Calculated properties

monoclinic TaSbO₅ [#10] / AM05 / volume per atom: 14.1 Å³ per atom
tetragonal W₃CrO₁₂ [#99], at a pressure of 4 GPa / DFT-PBEsol (remark: doubtful) / volume per atom: 13.2 Å³ per atom
cubic InS [#221] / DFT-PBEsol / volume per atom: 19.7 Å³ per atom; vs experiment: InS (Pnnm): volume = 23.29 Å³/atom (diffraction)
cubic La₂ZnSnO₆ [#225] / MACE-MPA-0+D3(BJ) (machine-learned potential) / volume per atom: 13.0 Å³ per atom
orthorhombic TaNbO₅ [#25], [001] axis strained uniaxially by +1% / SevenNet-0+D3(BJ) (machine-learned potential) (remark: doubtful) / volume per atom: 12.8 Å³ per atom
B1 YP / DFT-PBE / volume per atom: 22.7 Å³ per atom; vs experiment: volume = 22.69 Å³/atom (diffraction)
monoclinic Sb₄S₃Se₃ [#10] / r2SCAN+D3(BJ) / volume per atom: 26.1 Å³ per atom
rhombohedral Sc₃InN₄ [#166] / revPBE / volume per atom: 12.1 Å³ per atom
orthorhombic Cu₂CoPtAl₄ [#65], (100) biaxial strain, ε = +2% / MACE-MPA-0 (machine-learned potential) (remark: doubtful: it relaxed to a cell whose proportions differ from the given one's by over 8%) / volume per atom: 13.1 Å³ per atom
monoclinic Sn₂SiGeS₄Se₄ [#5] / PET-OMat-S+D3(BJ) (machine-learned potential) (remark: doubtful: it relaxed to a cell whose proportions differ from the given one's by over 8%) / volume per atom: 26.1 Å³ per atom
rock-salt CsF, at a pressure of 3 GPa / DFT-PBEsol / volume per atom: 24.2 Å³ per atom; vs experiment: CsF (Fm-3m) at ambient pressure: volume = 27.11 Å³/atom (diffraction)
monoclinic PdNi₃Sn₄ [#6] / DFT-PBEsol / volume per atom: 17.0 Å³ per atom
Na2FeO3 [Cmc21] / SevenNet-0 (machine-learned potential) / volume per atom: 14.7 Å³ per atom
tetragonal HgCaSTe [#123], at a pressure of 1.5 GPa / DFT-PBE / volume per atom: 26.6 Å³ per atom
trigonal Ta₂NbC₃ [#164], at a pressure of 1.5 GPa / PET-MAD-S 1.6 (machine-learned potential) / volume per atom: 11.1 Å³ per atom
monoclinic NaSb [#14], (100) biaxial strain, ε = -2.4% / DFT-r2SCAN / volume per atom: 28.8 Å³ per atom; vs experiment: unstrained NaSb (P21/c): volume = 29.80 Å³/atom (diffraction)
SiSn [C2/c], -1% biaxial strain in the (001) plane / DFT-r2SCAN / volume per atom: 26.5 Å³ per atom
cubic BaSrNb₂O₆ [#225] / MACE-MPA-0 (machine-learned potential) / volume per atom: 13.9 Å³ per atom
trigonal W₂SeTe₃ [#156] / r2SCAN+rVV10 / volume per atom: 24.3 Å³ per atom
ZrTiN [Pmn21] / PET-OMat-S (machine-learned potential) / volume per atom: 14.3 Å³ per atom
Ga8As7P [P3m1], -1.6% biaxial strain in the (0001) plane / PET-MAD-S 1.6+D3(BJ) (machine-learned potential) / volume per atom: 21.6 Å³ per atom
orthorhombic Sr₂ZrTiO₆ [#38] / rigid-ion Morse (force field) (remark: doubtful) / volume per atom: 13.3 Å³ per atom
cubic Sr₂Si / DFT-r2SCAN / volume per atom: 37.0 Å³ per atom; vs experiment: Sr2Si (Pnma): volume = 33.35 Å³/atom (diffraction)
Bi2TeSe [P3m1], +2.25% biaxial strain in the (0001) plane / GFN1-xTB (tight binding) / volume per atom: 28.8 Å³ per atom